First-principles data

GeSi<sub>2</sub>O<sub>6</sub> (C222)
functional: LDA
average volume per atom: 14.4 Å³/atom

TiNb<sub>2</sub>N<sub>3</sub> (P-3m1)
functional: PET-OMat-S (machine-learned potential)
polycrystalline shear modulus in the Voigt-Reuss-Hill approximation: 110.3 GPa
modulus of elasticity (Hill average): 291.7 GPa
elastic stiffness constant C<sub>11</sub>: 415.7 GPa
elastic stiffness constant C<sub>12</sub>: 162.7 GPa
elastic stiffness constant C<sub>13</sub>: 235.1 GPa
elastic stiffness constant C<sub>33</sub>: 371.1 GPa

Ge (I4/mmm)
functional: GFN1-xTB (tight binding)
lowest optical phonon frequency at Γ (imaginary shown as negative): 59.18 cm-1

CoCu<sub>3</sub>Al<sub>3</sub> (R3m)
functional: MACE-MPA-0 (machine-learned potential)
remark: without LO-TO splitting
highest-frequency Γ mode without LO–TO splitting: 290 cm-1

Al2PAs (P3m1), +1.5% biaxial strain in the (0001) plane, other dimensions held
functional: MACE-MPA-0+D3(BJ) (machine-learned potential)
ΔE vs. the undeformed cell: 6.569 meV atom⁻¹
average of the two in-plane principal stresses (tension taken as positive): 3.187 GPa

Ca3ZnF8 (Cmmm), -3.6% biaxial strain in the (100) plane
functional: PBEsol
ΔE vs. the undeformed cell: 25.40 meV atom⁻¹
average of the two in-plane principal stresses (tension taken as positive): -7.879 GPa

CuSnF<sub>6</sub> (P-1)
functional: PBEsol
net magnetic moment μ: 0.12 μ_B/atom

delafossite CuScO<sub>2</sub> (R-3m)
functional: PBE
average volume per atom: 13.1 Å³/atom
experiment: volume 12.75 Å³/atom (diffraction)

Ge4SSe2Te (Pm), -2% uniaxial strain along [100]
functional: PBE0@PBE
remark: doubtful: the k-points may have missed a band edge, or a crossing of bands
theoretical bandgap: 1.64 eV

Sn3SiGe4 (P-43m), +1.6% biaxial strain in the (001) plane
functional: PBEsol
DOS within ~0.2 eV of E<sub>F</sub>: 0.053 states/eV per atom

CrF<sub>2</sub> (P2<sub>1</sub>/c), under uniaxial strain of +1.5% in the [100] direction
functional: PBE
largest atomic spin magnetic moment: 4.060 μB
experiment: unstrained CrF2 (monoclinic distorted rutile, P21/c): ordered moment 3.6 μB (for Cr, neutron powder diffraction)

La<sub>2</sub>PdCoSi<sub>4</sub> (Amm2)
functional: PBEsol
longest Pd bond length in the first coordination shell: 2.503 Å

CuAuTe<sub>2</sub> (R-3m)
functional: WC
formation enthalpy: 0.13 eV per atom

ordered Ta<sub>0.5</sub>Nb<sub>0.5</sub>C (Ama2)
functional: r²SCAN
remark: doubtful: it includes the strain energy of another functional's geometry
formation enthalpy: -0.27 eV per atom

NiAgCu2 (R3m), -1% uniaxial strain along [0001]
functional: MACE-MPA-0 (machine-learned potential)
average volume per atom: 13.3 Å³/atom

HgZn4S3Se2 (R3m)
functional: HSE06
theoretical bandgap: 1.23 eV